{"compound": "hexagonal tantalum niobium carbide TaNbC2", "space_group": "P-6m2, #187", "method": "MACE-MPA-0 (machine-learned potential)", "remark": "without LO-TO splitting", "highest-frequency Γ mode without LO–TO splitting [cm⁻¹]": 479}
{"compound": "orthorhombic Ga6SbBi5", "space_group": "Pmm2, #25", "system": "+0.8% axial strain in the [100] direction", "method": "r²SCAN", "longest Bi–X distance (X = first-shell neighbor) [Å]": 2.756, "mean lateral strain ε_lat [%]": -0.222}
{"compound": "δ3-MoN", "system": "+2% biaxial strain in (0001), no Poisson relaxation", "method": "PBE", "remark": "doubtful", "strain energy [meV/atom]": 16.73}
{"compound": "monoclinic Na3BN2", "space_group": "P21/c, #14", "system": "-0.8% equibiaxial strain in (100)", "method": "r²SCAN", "me* [m_e]": 0.46}
{"compound": "Mn2OS", "space_group": "P-6m2", "system": "at 10 GPa", "method": "PBEsol", "remark": "doubtful", "crystallographic density Dx [g/cc]": 6.482}
{"compound": "orthorhombic ZnGeN2", "space_group": "Pna21, #33", "system": "-1.2% equibiaxial strain in (010)", "measured": "ZnGeN2 (Pna21): a = 5.467, b = 6.446, c = 5.191 Å (powder XRD, on the paper's own axes)", "method": "PBE", "a-axis lattice constant [Å]": 5.444, "b-axis lattice constant [Å]": 6.550, "c-axis lattice parameter [Å]": 5.186, "crystallographic density Dx [g/cc]": 5.963, "mean nearest-neighbour (NN) spacing [Å]": 1.913, "minimum first-shell coordination distance d_min of N [Å]": 1.867}
{"compound": "monoclinic SnGeTe2", "space_group": "Pm, #6", "method": "PBEsol", "a-axis lattice constant [Å]": 4.412, "b-axis lattice constant [Å]": 4.289, "c-axis lattice parameter [Å]": 6.149, "crystallographic density Dx [g/cc]": 6.373, "mean nearest-neighbour (NN) spacing [Å]": 2.906, "β (conventional cell) [degrees]": 90.77}
{"compound": "Ni3Cu3Sn2", "space_group": "Pm", "system": "-2% uniaxial strain along [100]", "method": "PET-MAD-S 1.6 (machine-learned potential)", "strain energy [meV/atom]": 1.911, "uniaxial stress (+ tensile, − compressive) [GPa]": -2.371}